First-principles data

SiP2O7 [P21/c] by GGA-PBEsol => cell volume per atom 9 A^3/atom; vs measured: SiP2O7 (P63): volume = 11.48 Å³/atom (diffraction)
Ba₄FeTaO₈ [Cmmm, no. 65] by PBE+U => maximum site-projected spin moment 4.290 μ_B